Simulation summary

r2SCAN+rVV10 gives CuNiVO4 [Imma] a G of 50 GPa and a Young modulus of 138 GPa. r2SCAN predicts that TlCrTeO6 [P-31c] has a G of 64 GPa and a Young modulus of 168 GPa. r2SCAN gives OsIr [R-3m] a calculated energy band gap of 0.00 eV. r2SCAN predicts that ScAl4N5 [R3m] has a ΔE_f of -1.67 eV/atom. the study of adsorption in HSE06 (starting from r2SCAN's structures) predicts that MoAlSi(001) surface [I4mm] has an energy of hydrogen adsorption with the Heyd–Scuseria–Ernzerhof (HSE06) functional of -0.86 eV, an energy of nitrogen adsorption with the Heyd–Scuseria–Ernzerhof (HSE06) functional of -1.26 eV and a difference in adsorption energies (H minus N) at the HSE06 level of 0.40 eV. r2SCAN gives TiNbCoNiSi2 [Pmn21] a ΔE_f of -0.77 eV/atom. r2SCAN gives Cs4Rb8Cu12V7SbO32(0001) surface [R3m] a specific surface energy of 0.35 J/m². PBEsol gives CaLaCo2Al4 [P2_1/m] a total magnetic moment per atom of 0.00 μ_B/atom. r2SCAN gives HgB18As4P16 [P-42m] a ΔE_f of -0.38 eV/atom. r2SCAN gives MgSc7In8Te16 [C2/m] a volume per atom of 30.5 Å³/atom. r2SCAN predicts that the (20-21) surface of MoB2 [P63/mmc] has a specific surface energy of 2.79 J/m². r2SCAN+rVV10, without spin-orbit coupling, averaged at 300 K, over all directions predicts that SrPr2Al2O7 [I4/mmm] has a ⟨m_h*⟩ of 1.43 m0. r2SCAN predicts that MgPdBr6 [P-31c] has a G of 8 GPa and a Young modulus of 21 GPa. r2SCAN+U gives double perovskite lanthanum nickel manganite(010) surface [P2_1/c] (on: anion) an adsorption energy of atomic hydrogen on a surface anion of -1.73 eV. HSE06 gives gallium(III) sulfide (Ga2S3) [Imm2] a volume per atom of 22.3 Å³/atom. When Ga2S3 (Cc) is measured, the volume is 21.34 Å³/atom (294 K, diffraction). NEVPT2 gives La2ZnPdO6 [P2_1/c] a Ni(II) ³T2 crystal-field band energy of 1.24 eV, a Ni²⁺ ³T_1(F) absorption band energy of 2.08 eV and a ligand-field excitation energy to the ³T_1(P) state of nickel(II) of 3.63 eV. r2SCAN gives PbPa2O6 [I4/mmm] a calculated smallest valence-to-conduction band separation at the same k-point of 2.69 eV. revTPSS predicts that hydrogen at an interstitial site (H_i) in purple plague (AuAl2) [Fm-3m] (remark: in a cell of 12 atoms) has a binding energy (BE) of one additional H atom of -1.05 eV and a partial atomic volume of a single added H atom of 3.0 Å³. r2SCAN gives MgPd4(131) surface [Cmmm] a work function of 4.60 eV. r2SCAN predicts that Sm4Re3Al5 [P2_1/m] (no spin) has a ΔE_f of -0.38 eV/atom. r2SCAN+rVV10 gives lithium indium oxide (LiInO2) [R-3m] a bulk elastic modulus of 110 GPa. r2SCAN+rVV10 gives the (01-1) facet of thallium tungstate (Tl2WO4) [P-1] an ionization potential of 5.34 eV. r2SCAN+rVV10 predicts that ZnGeS2 [P-3m1] has a bulk elastic modulus of 36 GPa. r2SCAN+U gives Co7AuAs16O48 [C2/m] a G of 75 GPa and a Young modulus of 195 GPa. G₀W₀@r2SCAN (with r2SCAN's spin-orbit coupling added) predicts that Li3In7P8 [I-4m2] has a calculated lowest direct energy gap at the G0W0 level including spin–orbit interaction of 1.44 eV and a calculated G₀W₀+SOC gap difference E_g(direct) − E_g(fundamental) of 0.00 eV. r2SCAN+U predicts that Ba15BiCu8W8O48 [P1] has a density of states at the Fermi level of 0.084 per eV per atom. a learned potential, on a structure that the potential relaxed and DFT didn't predicts that Ca2AlN [Cmcm] has a mean atomic volume of the structure optimised with a machine-learned potential and not with DFT of 20.89 Å³/atom, an E_f (MLIP energy and geometry, not DFT-relaxed) of -0.591 eV/atom and a machine-learned force field energy above the hull of competing phases (MLFF-optimised geometry, not optimised by DFT) of 224 meV per atom. r2SCAN gives strontium fluoroberyllate (SrBeF4) [I4_1/amd] a ΔE_f of -3.91 eV/atom. r2SCAN gives TiTa2CN2 [P63mc] a density of 11.92 g/cm3, an E_coh of 7.61 eV/atom and a density of states at the Fermi level of 0.071 per eV per atom. r2SCAN gives In2Ti2Nb2N3 [P-3m1] a density of 7.54 g/cm3, a ΔE vs. competing phases of 65 meV per atom, an E_coh of 5.75 eV/atom and a density of states at the Fermi level of 0.31 per eV per atom. HSE06 gives K3Y2(AsO4)3 [Ia-3d] a ΔE_f of -2.20 eV/atom. r2SCANh predicts that LiPbCu15Zn7Sn8S32 [P1] has a ΔE_f of -0.60 eV/atom.